Computed values

rev-vdW-DF2 predicts that H2NiO2 [P-3m1] (+1.5% biaxial strain in the (0001) plane) (remark: without LO-TO splitting) has a top zone-centre optical mode of 3593 cm⁻¹. When unstrained H2NiO2 (beta, brucite type, P-3m1) is measured, the highest zone-centre phonon is 3636 cm⁻¹ (powder, 300 K, FTIR transmission). DFT-r2SCAN gives tetragonal CdMgTe2 [P4/mmm] (-1% [001] uniaxial strain) (remark: without LO-TO splitting) a top zone-centre optical mode of 156 cm⁻¹.